Task: estimate the LAK result for Cd3HgSSe3 (space group Amm2).
Answer: mean atomic volume 29.7 Å^3/atom

Q: What does MEAM (force field) give for A15 PtV₃ (-1.5% uniaxial strain parallel to [110])?
A: The lowest optical phonon frequency at Γ (imaginary shown as negative) is 102.7 cm-1.

Q: What does HSE06 give for Mg2InHf3Ir6 (space group Immm)?
A: The near-Fermi-level density of states (DOS, window half-width ≈ 0.4 eV) is 0.200 states/eV per atom.

Task: estimate the LDA (VWN) result for HfPt (space group P2₁/m).
Answer: near-Fermi-level density of states (DOS, window half-width ≈ 0.2 eV) 0.462 states/eV per atom and Fermi velocity averaged over the Fermi surface 4.170 10⁵ m/s

Q: What does PET-OMat-S (machine-learned potential) give for CoMo₂ (space group I4/mcm)?
A: The Voigt–Reuss–Hill shear modulus is 92.57 GPa, the aggregate Young's modulus Y (VRH) is 246.4 GPa, the single-crystal elastic constant C11 is 351.6 GPa, the single-crystal elastic constant C12 is 201.3 GPa, the single-crystal elastic constant C13 is 177.5 GPa and the single-crystal elastic constant C33 is 369.2 GPa.

Task: estimate the vdW-DF-cx result for zinc-blende OSr (space group F-43m).
Answer: mean atomic volume 21.4 Å^3/atom
Measurements on OSr (Fm-3m) find a volume of 14.99 Å³/atom (diffraction).

Task: estimate the vdW-DF3-opt1 result for Ir₂Ni₂V (space group C2/m) (remark: doubtful: the average over energy may be far from the value at the Fermi level itself, and can even change the other way).
Answer: near-Fermi-level density of states (DOS, window half-width ≈ 0.2 eV) 1.306 states/eV per atom

Task: estimate the r2SCAN result for CdMn₃N (space group Pm-3m) (with the lattice vectors of Mn₃ZnN).
Answer: calculated electronic band gap 0.00 eV

Task: estimate the MS-B86bl result for CuF₆Ge (space group P-1) ((001) in-plane biaxial strain of -1%).
Answer: maximum local spin moment 0.807 μB

Q: What does HISS give for Au₂V (space group I4/mmm) (remark: not the ground state; doubtful)?
A: The mean atomic volume is 17.5 Å^3/atom.
In experiments on Au2V (Cmcm), the volume is 15.93 Å³/atom (diffraction).

Q: What does r2SCAN give for rock-salt NY (space group Fm-3m) (+1.5% uniaxial strain parallel to [001])?
A: The E(ε) − E(0) is 2.907 meV per atom and the σ (uniaxial, tension positive) is 4.120 GPa.

Q: What does r2SCANh give for LaRbS₂ (space group R3m)?
A: The calculated electronic band gap is 3.73 eV.
Experimentally, LaRbS2 (R-3m) has a band gap of 3.84 eV (doped, band edge in photoluminescence excitation).

Task: estimate the HSEsol result for Na3PS4 (space group Pmn21) (on the lattice of Ag3PS4).
Answer: calculated electronic band gap 3.58 eV
In experiments on unstrained Na3PS4 (P-421c), the band gap is 4.05 eV (powder, UV-vis diffuse reflectance).

Q: What does r2SCAN give for HfLi₂Na₂O₄ (space group C2/m) (remark: doubtful)?
A: The hole eff. mass (directional harmonic avg.) is 1.431 m_0.

Q: What does HSE06 give for Ta2AuSi (space group P4/mmm) (remark: doubtful: the cell is unstable against strain in DFT)?
A: The single-crystal elastic constant C11 is 344.2 GPa, the single-crystal elastic constant C12 is 136.0 GPa, the single-crystal elastic constant C13 is 148.1 GPa, the single-crystal elastic constant C33 is 328.7 GPa and the single-crystal elastic constant C44 is 101.4 GPa.

Task: estimate the LDA result for Sb₃Sc₄Se (space group Pm-3m) (remark: without LO-TO splitting).
Answer: highest-frequency Γ mode without LO–TO splitting 252 cm-1

Q: What does LDA+SOC give for InZr₂ (space group I4/mmm)?
A: The near-Fermi-level density of states (DOS, window half-width ≈ 0.2 eV) is 1.031 states/eV per atom and the Fermi velocity averaged over the Fermi surface is 3.319 10⁵ m/s.

Task: estimate the PET-OMat-S (machine-learned potential) result for BiLa₂Sb (space group P4/mmm).
Answer: lowest optical phonon frequency at Γ (imaginary shown as negative) 49.27 cm-1

Q: What does HSE06 give for InSbSn (space group P3m1) (uniaxial [0001] strain of +1.5%, laterally clamped)?
A: The near-Fermi-level density of states (DOS, window half-width ≈ 0.2 eV) is 0.311 states/eV per atom and the Fermi velocity averaged over the Fermi surface is 10.30 10⁵ m/s.

Task: estimate the HSE06 result for HfLi3CuZn (space group R3m) (remark: without LO-TO splitting).
Answer: highest-frequency Γ mode without LO–TO splitting 622 cm-1

Q: What does PBEsol give for AlAuIn₂O₆ (space group P-1)?
A: The CBM effective mass is 0.26 m_0.

Task: estimate the PET-MAD-S 1.6 (machine-learned potential) result for Al₄As₂InP₃ (space group I-4m2).
Answer: mean atomic volume 22.4 Å^3/atom

Q: What does MACE-MPA-0 (machine-learned potential) give for Al₂LaSb (space group P4/mmm)?
A: The single-crystal elastic constant C44 is 29.30 GPa, the VRH Poisson's ratio is 0.347, the polycrystalline longitudinal elastic wave velocity vl is 4.053 km s⁻¹, the polycrystalline transverse sound velocity is 1.960 km s⁻¹ and the θD from the mean sound velocity is 225.9 K.

Q: What does r2SCAN give for CsHF (space group C2/m) (at 4.5 GPa)?
A: The static εr is 5.3.

Q: What does MACE-MPA-0 (machine-learned potential) give for B₂Co₂MnNi (space group Fmm2) (strained +0.75% in shear between [001] and [100])?
A: The E(ε) − E(0) is 0.162 meV per atom and the τ_shear is 0.778 GPa.

Q: What does r2SCAN give for F₆HgRbSc (space group P312) (-1.2% uniaxial strain parallel to [11-20])?
A: The lattice parameter a is 5.922 Å, the ρ is 4.276 g/cm3, the mean distance to the closest neighbouring atom is 2.146 Å, the shortest Rb–neighbor distance in the first coordination shell is 2.831 Å, the largest Rb–ligand distance in the first coordination shell is 2.842 Å and the mean lateral strain ε_lat is 0.571 %.

Task: estimate the rMS-RPBEl result for As₂PdRb₂ (space group Cmcm).
Answer: ΔEf -0.52 eV/atom

Q: What does r2SCAN give for CGeTaZr (space group P-6m2)?
A: The mean atomic volume is 15.2 Å^3/atom.

Task: estimate the HSE06 result for Rb2LiSb (space group F-43m).
Answer: ΔEf -0.37 eV/atom

Task: estimate the HSE12s result for In4N3Sb (space group Pmm2).
Answer: mean atomic volume 18.8 Å^3/atom

Q: What does r2SCAN give for LaLuNb₂O₈ (space group Cm) ((001) in-plane biaxial strain of -1%)?
A: The E(ε) − E(0) is 2.056 meV per atom and the average in-plane stress (tensile positive) is -2.450 GPa.

Q: What does SevenNet-l3i5 (machine-learned potential) give for KNdTe₂ (space group R-3m)?
A: The mean atomic volume is 38.2 Å^3/atom.
In the lab, it shows a volume of 36.97 Å³/atom (diffraction).